Q: What does GGA-PBE give for a sheet of GeAsSe (+1% uniaxial strain in its plane, at right angles to a shortest lattice vector)?
A: The lattice constant a is 5.090 Å, the lattice constant b is 10.47 Å, the mean distance to the nearest neighbour is 2.425 Å, the height between the outermost atoms is 3.434 Å, the shortest distance from Ge to its first shell of neighbours is 2.389 Å and the longest distance from Ge to its first shell of neighbours is 2.509 Å.

Q: What does LAK give for Co1 Ni2 Ru1 (C2/m, #12) (remark: doubtful: it includes the strain energy of another functional's geometry)?
A: The formation energy is 0.43 eV/atom.

Task: estimate the DFT-LDA result for Se (P3_121, #152).
Answer: computed band gap 0.37 eV
When it is measured, the band gap is 1.74 eV (hexagonal, 300 K).

Q: What does MACE-MPA-0 (machine-learned potential) give for Cd1 O8 Sc4 Zn1 (F-43m, #216)?
A: The bulk modulus is 144 GPa.

Q: What does GGA-PBE give for Hf3 N4 Zr1 (Cmmm, #65) (+1.5% uniaxial strain along [001])?
A: The volume is 11.9 Å³/atom.

Task: estimate the rev-vdW-DF2 result for ScGe2SbTe5 (P3m1) (-1% biaxial strain in the (0001) plane).
Answer: energy relative to the unstrained cell 1.613 meV/atom and mean in-plane stress, positive in tension -0.856 GPa

Q: What does GGA-PBEsol give for BAlN2 (P-6m2)?
A: The volume is 8.5 Å³/atom.

Task: estimate the r²SCAN result for a sheet of InSe.
Answer: mean in-plane Young's modulus of the sheet 25.96 N/m

Task: estimate the PET-OMat-S (machine-learned potential) result for C1 Ge1 Sn2 (Pm, #6).
Answer: bulk modulus 39 GPa

Q: What does GGA-PBEsol give for Lu2 Mn2 O7 (Fd-3m, #227)?
A: The density is 8.174 g/cm³, the mean distance to the nearest neighbour is 1.954 Å, the lattice constant a is 9.759 Å and the mean distance from the Lu site to its 2 nearest neighbours is 2.113 Å.
As measured, it has a = 9.814 Å.

Task: estimate the rVV10 result for a 2D sheet of Al1 Ga2 In3 Se6 (+1.2% biaxial strain in its plane).
Answer: computed smallest direct gap 1.314 eV

Task: estimate the LAK result for C1 Hf2 Ta1 (Imm2, #44) (remark: doubtful: it includes the strain energy of another functional's geometry).
Answer: formation energy -0.09 eV/atom

Q: What does rigid-ion Morse (force field) give for Mg2TiGeO6 (R3) (-2.4% biaxial strain in the (10-10) plane)?
A: The energy relative to the unstrained cell is 12.74 meV/atom and the mean in-plane stress, positive in tension is -8.569 GPa.

Task: estimate the GGA-PBEsol result for Ge3 Sn1 Te4 (R-3m, #166).
Answer: bulk modulus 53 GPa
In experiments on Ge3 Sn1 Te4 (alloy, R3m), the bulk modulus is 34 GPa (resonant ultrasound spectroscopy at room temperature).

Q: What does GFN1-xTB (tight binding) give for Ge1 Si1 (P6_3/mmc, #194)?
A: The bulk modulus is 76 GPa.

Task: estimate the GGA-PBE result for B1 C1 Ta4 (I422, #97).
Answer: density of states within about 0.2 eV of the Fermi level 0.499 states/eV per atom